PET-MAD-S 1.6 (machine-learned potential) gives SnBePbMgTe4 (P2/m) an atomic volume of 27.9 Å^3/atom.

GGA-PBEsol gives IrKTe2 (P-3m1) an elastic modulus C33 of 59.25 GPa, an elastic modulus C44 of 23.20 GPa, an isotropic Poisson ratio (VRH) of 0.260, a longitudinal wave speed cL in a polycrystal of 3.469 km s⁻¹, a transverse sound velocity vt of the polycrystalline aggregate of 1.977 km s⁻¹ and a Debye characteristic temperature from elastic data of 216.3 K.

SevenNet-l3i5+D3(BJ) (machine-learned potential) predicts that TaAuO3 (R-3c) (remark: without LO-TO splitting) has a top zone-centre optical mode of 831 1/cm.

r²SCAN gives Al3YSc4N8 (R3m) a lowest zone-center optical phonon frequency (negative if imaginary) of 76.14 1/cm, a lattice thermal conductivity (κxx + κyy + κzz)/3 at 300 K of 7.721 W/(m·K), an in-plane (⊥ c) lattice thermal conductivity at 300 K of 7.822 W/(m·K), a κL along the c axis at 300 K of 7.520 W/(m·K) and an isotopically pure lattice thermal conductivity κ_pure at 300 K, averaged over x, y and z of 7.723 W/(m·K).

vdW-DF predicts that Mg2NbPd3 (P4/mmm) has an atomic volume of 16.8 Å^3/atom.

GGA-PBEsol predicts that GaPdSc (P-6m2) has an average DOS within approximately ±0.2 eV of the Fermi level of 0.583 states/eV per atom, an avg. Fermi velocity vF of 4.430 10⁵ m/s, an arithmetic mean of the Voigt and Reuss shear moduli of 41.90 GPa, an E_Hill of 111.8 GPa, an elastic modulus C11 of 218.5 GPa and an elastic modulus C12 of 131.8 GPa.

GGA-PBEsol gives ZnPdPtZr (I-4m2) a lowest zone-center optical phonon frequency (negative if imaginary) of 113.1 1/cm.

HSE06 gives RhAgS2 (P-3m1) (on the lattice of NaRhS2) a calculated VBM–CBM gap of 1.10 eV.

HSE06 gives AuAg2Y2Ca (I4mm) an atomic volume of 24.4 Å^3/atom.

GGA-PBEsol predicts that AlAgZr (I4mm) has a lowest zone-center optical phonon frequency (negative if imaginary) of 120.8 1/cm, a phonon-limited in-plane resistivity ρab at 300 K of 14.68 μΩ-cm, a phonon-limited electrical resistivity ρc at 300 K of 18.62 μΩ-cm, an electron-phonon coupling strength λ of 0.228 and a mean free path of electrons at 300 K of 11.17 nm.

vdW-DF-cx gives MgGeSb2O8 (C2/m) an atomic volume of 12.5 Å^3/atom.

HSE06 gives Ru3MoSi2 (P4/mmm) (remark: without LO-TO splitting) a top zone-centre optical mode of 420 1/cm.

r2SCAN+rVV10 predicts that Sn2Se3Te (P-6m2) has a lowest zone-center optical phonon frequency (negative if imaginary) of -53.40 1/cm.

GGA-PBEsol gives Ga2AuSc3 (P4/mmm) an incompressibility of 93 GPa.

HSE06 predicts that Ag3La2Ba (P4/mmm) has an average DOS within approximately ±0.2 eV of the Fermi level of 0.765 states/eV per atom, an arithmetic mean of the Voigt and Reuss shear moduli of 16.14 GPa, an E_Hill of 42.39 GPa, an elastic modulus C11 of 54.54 GPa, an elastic modulus C12 of 28.33 GPa and an elastic modulus C13 of 28.29 GPa.

HSEsol gives SrCaO2 (I41/amd) (-1.5% uniaxial strain along [110]) a calculated min. direct gap of 4.904 eV.

PET-MAD-S 1.6 (machine-learned potential) predicts that SnCdPb4Te6 (P-3m1) has an arithmetic mean of the Voigt and Reuss shear moduli of 17.48 GPa, an E_Hill of 45.76 GPa, an elastic modulus C11 of 58.74 GPa, an elastic modulus C12 of 28.60 GPa, an elastic modulus C13 of 31.63 GPa and an elastic modulus C33 of 57.93 GPa.

r²SCAN predicts that Zn3Al (R-3m) (+3% biaxial strain in the (0001) plane) (remark: doubtful) has an avg. Fermi velocity vF of 14.69 10⁵ m/s.

HSE06 predicts that NbTiZrN3 (P312) has an average DOS within approximately ±0.4 eV of the Fermi level of 0.404 states/eV per atom.

GGA-PBEsol gives SnBeLi2Se4 (I-4) (remark: without LO-TO splitting) a top zone-centre optical mode of 484 1/cm.

r²SCAN predicts that PbAuZr (P-6m2) has a crystal density of 12.52 g/cm³, an average nearest-neighbor distance of 2.888 angstrom, a lattice parameter a of 4.753 angstrom, a c-axis lattice parameter of 6.718 angstrom and a ⟨dNN⟩ (Pb site, 3-fold coordination) of 2.769 angstrom.

HSE06 predicts that BiPtBaO6 (P312) (+0.5% uniaxial strain along [11-20]) has a calculated VBM–CBM gap of 0.00 eV.

r2SCAN+rVV10 gives GaMo (Cmcm) a formation energy from the elements of 0.04 eV atom⁻¹.

Experimentally, Al2LaGe2 (P-3m1) has a volume of 22.43 Å³/atom (diffraction). r2SCAN+rVV10 gives Al2LaGe2 (P-3m1) an atomic volume of 22.3 Å^3/atom.